Calculated properties

KSb<sub>4</sub>F<sub>13</sub> (space group I4/m, No. 87) by DFT-HSE06 → computed band-gap energy 6.05 eV
PrN (space group P63/mmc) by DFT-PBE (remark: 4f levels left out) → computed band-gap energy 0.32 eV [measured: PrN (Fm-3m): smallest direct gap = 1.03 eV (optical absorption edge)]
Ac<sub>2</sub>MgO<sub>4</sub> (space group I4/mmm, No. 139) by DFT-HSE06 → computed band-gap energy 3.51 eV
LiLuS2 (space group R-3m) by DFT-PBE → computed band-gap energy 2.02 eV
CsH (space group Ibam, No. 72) by DFT-HSE06 → computed band-gap energy 3.25 eV [measured: CsH (Fm-3m): band gap = 4.4 eV (at zero pressure)]
PbFCl-type SrIF by HSE06+D3 → computed band-gap energy 5.33 eV
KAlTe<sub>2</sub> (space group I4/mcm, No. 140) by HSEsol → computed band-gap energy 2.43 eV
Sc<sub>3</sub>Ni<sub>2</sub>CdAl<sub>3</sub> (space group P-6, No. 174) by DFT-r2SCAN → computed band-gap energy 0.00 eV
delafossite YCuO<sub>2</sub> (space group R-3m, No. 166) by r2SCAN+rVV10 → computed band-gap energy 2.88 eV [measured: YCuO2 (phase not stated): optical gap = 3.5 eV]
ordered K<sub>0.5</sub>Li<sub>0.5</sub>F (space group I-42d, No. 122) by DFT-HSE06 → computed band-gap energy 8.88 eV
ThZr<sub>2</sub>O<sub>6</sub> (space group C2/c, No. 15) by DFT-HSE06 → computed band-gap energy 5.32 eV
Fe<sub>3</sub>Se<sub>4</sub> (space group Pmm2, No. 25) by DFT-HSE06 → computed band-gap energy 1.23 eV [measured: Fe3Se4 (C2/m): band gap = 0 eV (metallic, no gap)]